Computed values

According to PBEsol, orthorhombic V2Ni3Pd3 (space group Fmmm) (on the lattice of V2Pd3Au3) has a density of states within about 0.2 eV of the Fermi level of 1.465 states/eV per atom, a spin polarisation near the Fermi level of 92.51 %, a shear modulus (Hill average) of 49.67 GPa, a Young's modulus (Hill average) of 118.2 GPa, a largest spin moment on one atom of 1.589 μB and a Poisson's ratio (Hill average) of 0.191.
At the HSE06 level, cubic Pd7Cu (space group Fm-3m) shows a density of states within about 0.2 eV of the Fermi level of 0.795 states/eV per atom.
According to r²SCAN, orthorhombic Mg2Pt4B (space group Cmmm) (-1% biaxial strain in the (001) plane) has a density of states within about 0.2 eV of the Fermi level of 0.282 states/eV per atom, an energy relative to the unstrained cell of 3.484 meV/atom and a mean in-plane stress, positive in tension of -3.841 GPa.
At the HSE06 level, hexagonal germanium telluride (space group P63/mmc) shows a density of states within about 0.2 eV of the Fermi level of 0.111 states/eV per atom.
According to rSCAN, trigonal Mg2Y3Sn (space group P-3m1) (-1.2% biaxial strain in the (0001) plane) has a density of states within about 0.2 eV of the Fermi level of 0.600 states/eV per atom.
According to PBEsol, tetragonal Rh4CuAl5 (space group P4/mmm) has a density of states within about 0.2 eV of the Fermi level of 0.241 states/eV per atom.
According to HISS, cubic ErZrCo2 (space group Fm-3m) has a density of states within about 0.2 eV of the Fermi level of 0.339 states/eV per atom, a spin polarisation near the Fermi level of 40.23 % and a largest spin moment on one atom of 2.734 μB.
According to HSE06, orthorhombic Hf2ZrMoN2 (space group Amm2) has a density of states within about 0.2 eV of the Fermi level of 0.284 states/eV per atom.
At the r²SCAN level, tetragonal uranium nitride chloride (space group P4/nmm) (remark: doubtful) shows a density of states within about 0.2 eV of the Fermi level of 0.519 states/eV per atom and a spin polarisation near the Fermi level of 100 %.
According to HSE06, tetragonal Co4Ga (space group I4/m) (-3.6% biaxial strain in the (001) plane, other dimensions held) has a density of states within about 0.2 eV of the Fermi level of 0.269 states/eV per atom, a spin polarisation near the Fermi level of -19.97 % and a largest spin moment on one atom of 1.731 μB.
According to PBEsol, rhombohedral ordered InAs0.4Sb0.6 (space group R-3m) has a density of states within about 0.2 eV of the Fermi level of 0.558 states/eV per atom.
According to PBEsol, HfTa3V4 (space group Cmmm) has a density of states within about 0.2 eV of the Fermi level of 1.800 states/eV per atom.
According to AM05, tetragonal Co5AlCu (space group I4mm) (+1.6% biaxial strain in the (001) plane) has a density of states within about 0.2 eV of the Fermi level of 1.119 states/eV per atom, a spin polarisation near the Fermi level of -62.46 % and a largest spin moment on one atom of 1.682 μB.
At the HSEsol level, hexagonal tin ditelluride (space group P63mc) (remark: doubtful) shows a density of states within about 0.2 eV of the Fermi level of 0.230 states/eV per atom.
At the PBEsol level, orthorhombic HfRuGa2 (space group Cmcm) shows a density of states within about 0.2 eV of the Fermi level of 0.697 states/eV per atom.
According to PBEsol, cubic selenium (space group Pm-3m) (at 1.5 GPa) has a density of states within about 0.2 eV of the Fermi level of 0.468 states/eV per atom and a mean Fermi velocity of 16.69 10⁵ m/s.
According to OFR2, monoclinic NiTlSe (space group C2/m) (on the lattice of PtTlSe) has a density of states within about 0.2 eV of the Fermi level of 0.344 states/eV per atom.
According to BEEF-vdW, orthorhombic FeRhNi4 (space group Amm2) has a density of states within about 0.2 eV of the Fermi level of 0.935 states/eV per atom, a spin polarisation near the Fermi level of -61.77 % and a largest spin moment on one atom of 2.831 μB.
At the LDA level, tetragonal Cr2Mn3Al (space group P4/mmm) (at 10 GPa) shows a density of states within about 0.2 eV of the Fermi level of 0.697 states/eV per atom.
At the vdW-DF2 level, In3P2Sb (space group I4/mmm) (at 1 GPa) shows a density of states within about 0.2 eV of the Fermi level of 0.702 states/eV per atom.
At the HSEsol level, tetragonal Fe5Pt4Ni (space group P4/mmm) shows a density of states within about 0.2 eV of the Fermi level of 0.367 states/eV per atom, a spin polarisation near the Fermi level of -44.55 % and a largest spin moment on one atom of 3.491 μB.
According to r²SCAN+D3(BJ), 1T-titanium diselenide (at 0.5 GPa) has a density of states within about 0.2 eV of the Fermi level of 0.235 states/eV per atom, a mean Fermi velocity of 3.329 10⁵ m/s, a shear modulus (Hill average) of 28.27 GPa, a Young's modulus (Hill average) of 69.18 GPa, an elastic constant C11 of 124.3 GPa and an elastic constant C12 of 28.40 GPa. Experimentally, TiSe2 (P-3m1) at ambient pressure has a C11 of 120 GPa. Experimentally, TiSe2 (trigonal, P-3m1) at ambient pressure has a C12 of 42 GPa (single crystal, inelastic neutron scattering).
At the PBEsol level, CoPd (space group R-3m) (at 10 GPa) shows a density of states within about 0.2 eV of the Fermi level of 1.023 states/eV per atom, a mean Fermi velocity of 3.723 10⁵ m/s, a spin polarisation near the Fermi level of -72.69 % and a largest spin moment on one atom of 1.823 μB. Measurements on Co0.5Pd0.5 (alloy, Fm-3m) at ambient pressure find an ordered moment of 1.97 μB (for Co, magnetic diffuse neutron scattering).
According to HSE06, rhombohedral CaCu2Al (space group R-3m) (on the lattice of BaCu2Al) has a density of states within about 0.2 eV of the Fermi level of 0.395 states/eV per atom and a mean Fermi velocity of 8.565 10⁵ m/s.